First-principles data

PBE+D3(BJ) predicts that neutral W on the Nb site (site 1 of 2) in W$_{2}$Nb$_{2}$SSe$_{7}$ in No. 156 (48 atoms per supercell, pure elements as reference) has a formation energy of 0.75 eV.
LDA predicts that O incorporated on the N sublattice (site 4 of 4) in Al$_{2}$GaN$_{3}$ in No. 164 (1/24 substitution) has a calculated widest gap near the Fermi level of 1.551 eV and a calculated gap between filled and empty levels of 0.000 eV. In experiments on Al2GaN3 (alloy, P63mc), the band gap is 4.87 eV (film, optical transmittance and reflectance).
PET-OMat-S (machine-learned potential) predicts that a NiCoHfSi$_{2}$(100) slab in No. 119 (7.4 Å thick layer) has a surface energy of 2.18 J/m2.
PBE0@PBE gives a (110) slab of sinoite (disilicon dinitride oxide) (9.4 Å thick layer) an ionization energy of 8.09 eV.
PBE gives the (110) surface of Ti4CN3 in P4/mmm (10.7 Å film) a work function of 3.15 eV.
MACE-MPA-0 (machine-learned potential) predicts that a neutral Li vacancy in CaLiP in No. 157 (27 atoms per supercell, pure elements as reference) has a formation energy of 1.24 eV.
r2SCAN predicts that an AlAgRhRu(110) slab in No. 216 (8.7 Å thick layer) has a work function of 4.66 eV.
PBEsol predicts that a neutral Hf vacancy in a sheet of hafnium nitride bromide (HfNBr) (calculated in a cell of 24 atoms) (remark: doubtful) has a work function of 6.66 eV.
PBEsol+D3 gives CdZn2S3 in P3m1 a calculated widest gap near the Fermi level of 1.324 eV and a calculated gap between filled and empty levels of 1.324 eV.
MACE-MPA-0+D3(BJ) (machine-learned potential) predicts that Mg$_{2}$CaI$_{6}$ in No. 12 has a shear modulus (Hill average) of 8.98 GPa, a Young's modulus (Hill average) of 22.73 GPa and a Poisson's ratio (Hill average) of 0.265.
PET-OMat-S (machine-learned potential) predicts that an ordered ZnS$_{0.5}$Se$_{0.5}$(11$\bar{2}$0) slab in No. 156 (3.9 Å thick layer) has a surface energy of 0.24 J/m2.
PBEsol predicts that a nanosheet of arsenic triselenide (As$_{2}$Se$_{3}$) has a mean electron effective mass of 0.90 m_e.
r2SCAN+D3(BJ) gives a sheet of MoSeS in C2/m (1 layer) a mean distance to the nearest neighbour of 2.441 Å, a height between the outermost atoms of 3.420 Å, a lattice constant a of 3.236 Å and a lattice constant b of 5.595 Å.
PET-OMAD-S (machine-learned potential) predicts that GeSc$_{2}$Te$_{4}$ in No. 119 has a formation energy of -0.82 eV/atom.
SevenNet-0+D3(BJ) (machine-learned potential) gives a Cs$_{3}$BrI$_{2}$(110) slab in No. 123 (12.5 Å thick layer) a surface energy of 0.16 J/m2.
HSE06@PBE gives an AlIn$_{2}$P$_{3}$(11$\bar{2}$0) slab in No. 156 (4.1 Å thick layer) an electron affinity of 3.40 eV.
PBE predicts that rubidium cadmium fluoride (RbCdF$_{3}$) in No. 221 has a longitudinal speed of sound in a polycrystal of 4.290 km/s, a transverse speed of sound in a polycrystal of 2.216 km/s and an elastic Debye temperature of 280.6 K. In the lab, it shows a longitudinal speed of sound of 4.387 km/s (perovskite (cubic), 298 K, Hill average from single-crystal constants, ultrasonic pulse), a transverse speed of sound of 2.274 km/s (cubic perovskite, 298 K, Hill average of single-crystal elastic constants, ultrasonic pulse) and a Debye temperature of 294.5 K (perovskite (cubic), 298 K, from elastic constants, from room-temperature elastic constants, Hill average).
PBE predicts that the (110) surface of Co in Fm-3m (13.7 Å film) has a density of states at the Fermi level of 1.166 states/eV per atom, a spin polarisation near the Fermi level of -72.73 % and a largest spin moment on one atom of 1.928 μB.
r2SCAN predicts that Al incorporated on the Pt sublattice in cesium platinum iodide (Cs$_{2}$PtI$_{6}$) in No. 225 (1/4 substitution) has a calculated widest gap near the Fermi level of 0.658 eV and a calculated gap between filled and empty levels of 0.000 eV. Measurements on undoped Cs2PtI6 (Fm-3m) find a band gap of 1.3 eV (powder, experimental gap).
PBE predicts that the (110) surface of L10 PtPd in P4/mmm (13.6 Å film) has a density of states within about 0.2 eV of the Fermi level of 1.785 states/eV per atom.
PBE predicts that alpha-quartz SiO2 in P3121 has a volume of 13.4 Å³/atom. When SiO2 (P3121) is measured, the volume is 12.58 Å³/atom (diffraction).
PBEsol gives gallium-I (remark: doubtful: the k-mesh, or the interpolation on it, may be too coarse) a lattice constant a of 4.547 Å and a lattice constant c of 4.476 Å. When Ga (Cmce) is measured, a = 4.521, b = 7.662, c = 4.527 Å (293 K, on the paper's own axes).
HSE06@PBE predicts that a sheet of InGaSe2 in P3m1 (2 layers) has a calculated band gap of 1.67 eV.
PBE gives Zr substituting for Hf in HfTi3Si4 in Pm (1 in 4) a substitution energy of -0.18 eV.
AM05 gives a wurtzite-derived zinc silicon nitride(100) slab (10.5 Å thick layer) an ionization energy of 5.46 eV.
PBEsol predicts that MoCrCN in No. 187 has a lattice constant a of 2.767 Å and a lattice constant c of 10.84 Å.
PBE gives ordered Hf$_{0.75}$Ti$_{0.25}$N in No. 221 a density of states within about 0.4 eV of the Fermi level of 0.369 states/eV per atom.
Stillinger-Weber (force field) predicts that ordered Cd$_{0.2}$Hg$_{0.8}$Te in No. 160 has a bulk modulus of 42 GPa.
PET-OMat-S (machine-learned potential) predicts that a neutral Al vacancy in C15 Al$_{2}$Ca in No. 227 (in the calcium-rich limit, using a cell of 24 atoms) has a formation energy of 0.75 eV.
LDA gives Ir5CoAl6 in Cmmm (remark: doubtful: it includes the strain energy of another functional's geometry) a formation energy of -0.89 eV/atom.
Stillinger-Weber (force field) gives Cd4Se3S in P-43m a highest zone-centre vibration of the computed cell of 344.4 cm⁻¹ and an energy of mixing from CdS and CdSe in the F-43m structure of 3.546 meV/atom.
PET-OMAD-S (machine-learned potential) predicts that an ordered PtSi$_{0.5}$Ge$_{0.5}$(010) slab in No. 26 (18.3 Å thick layer) has a surface energy of 1.87 J/m2.